Calculated properties

crystal	symmetry	system	method	remark	result	lab value
schiavinatoite (BNbO$_4$)	-	-	DFT-r2SCAN	-	calculated density 5.23 g/cm3; energy above the lowest-energy combination of other phases -46 meV per atom; cohesion energy 6.76 eV per atom	density 5.27 g/cm³ (zircon type, X-ray density)
LaH3	P63cm	temperature: 300, bands: hse06, carriers: holes, doping: 19	AMSET without the carriers' screening of phonons (r²SCAN's bands fitted to HSE06's, with spin-orbit coupling)	-	AMSET-calculated hole mobility μ$_h$ at 300 K 959 cm²/Vs; AMSET hole mobility along the second-best axis at 300 K 790 cm²/Vs; relative contribution of polar optical phonons to hole scattering in the pure crystal at 300 K 94 %; Fröhlich scattering rate for holes in the pristine material at 300 K 4.0 per ps; μ$_h$ (p = 10¹⁹ cm⁻³, 300 K, AMSET) 212 cm²/Vs; AMSET electrical conductivity at 300 K for a hole concentration of 10¹⁹ cm⁻³ 339 S/cm	-
CuOTl	P2$_1$/m	-	DFT-HSE06	-	computed bandgap 1.2 eV	-
B$_2$LuOs$_3$	P6/mmm	-	time-dependent LDA	-	main EELS peak energy (TDDFT) 24.1 eV	-
Sc2RuRh5C	I4mm	-	r²SCAN+rVV10	-	enthalpy of formation -0.6 eV per atom	-
C$_2$N$_4$Zr	Pbcn	-	r²SCAN+D4	-	cell volume per atom 15 Å3/atom	-
PbS	Cmcm	-	r²SCAN+rVV10	-	electron effective mass m* 0.25 m_e	PbS (Fm-3m): electron mass 0.16 m_e (300 K, n-type, 1-17e17 cm-3, apparent Faraday mass assuming spherical energy surfaces, Faraday rotation)
O$_2$S$_4$Ti$_3$	C2/m	-	DFT-r2SCAN	-	calculated density 3.04 g/cm3; energy above the lowest-energy combination of other phases 40 meV per atom; cohesion energy 5.57 eV per atom	-
CsLiO$_2$	Cmcm	-	DFT-r2SCAN	-	net magnetic moment μ 0.0 μ_B/atom	-
Ca$_3$O$_8$P$_2$	R$\bar{3}$	-	DFT-r2SCAN	-	ε$_s$ 25	Ca3O8P2 (α, P21/c): static permittivity 9.4 (ceramic, microwave frequency, sintered 1500 C for 8 h)
scheelite CaO$_4$W	-	-	DFT-r2SCAN	-	electron effective mass m* 3.73 m_e	-
buetschliite (C$_2$CaK$_2$O$_6$)	-	-	DFT-HSE06	-	cell volume per atom 14 Å3/atom	volume 13.80 Å³/atom (diffraction)
PTi	P$\bar{6}$m2	-	DFT-r2SCAN	-	cell volume per atom 16 Å3/atom	-
ClIN$_2$Zr$_2$	P2/m	-	r²SCAN+rVV10	-	effective hole mass m$_h$* along the direction of largest mass 15.35 m_e; splitting between the top two valence bands at the VBM 0.10 eV; minimum energy separation to the next conduction band for states near the CBM 1.02 eV; smallest energy separation to the next band among states near the valence band maximum 0.07 eV; hole effective mass averaged in the layer plane 1.13 m_e	-
CaIrGe3	I4mm	-	DFT-r2SCAN	-	enthalpy of formation -0.5 eV per atom	-
Si4(OH)5F11	P1	-	r²SCAN+rVV10	-	net magnetic moment μ 0.0 μ_B/atom	-
I$_5$InPb$_2$	P3m1	-	rev-vdW-DF2	-	cell volume per atom 43 Å3/atom	-
B2SeS	R3m	-	r²SCAN+rVV10	-	electron density-of-states effective mass 2.43 m_e; effective electron mass m$_n$* in the direction of lowest mass 0.35 m_e; electron effective mass in the heaviest direction 0.87 m_e; energy separation to the next conduction band at the CBM 1.02 eV; hole density-of-states effective mass 0.86 m_e; hole effective mass in the lightest direction 0.26 m_e	-
MgPdPrZn$_3$	Amm2	-	DFT-r2SCAN	-	enthalpy of formation -0.5 eV per atom	-
chalcopyrite AlCuSe$_2$	-	-	DFT-r2SCAN	-	calculated density 4.77 g/cm3; energy above the lowest-energy combination of other phases -37 meV per atom; cohesion energy 3.89 eV per atom	density 4.7 g/cm³ (chalcopyrite)
Ho9Ti6TaO28	P1	-	DFT-r2SCAN	without LO-TO splitting	highest optical phonon frequency at Γ 852 cm⁻¹	-
HgTaO3	P-31m	-	DFT-HSE06	-	net magnetic moment μ 0.0 μ_B/atom	-
Au$_3$GeTl	P4mm	-	DFT-PBE	-	net magnetic moment μ 0.0 μ_B/atom	-
F$_4$Li$_2$Sn	Immm	-	r²SCAN+rVV10	-	enthalpy of formation -2.8 eV per atom	-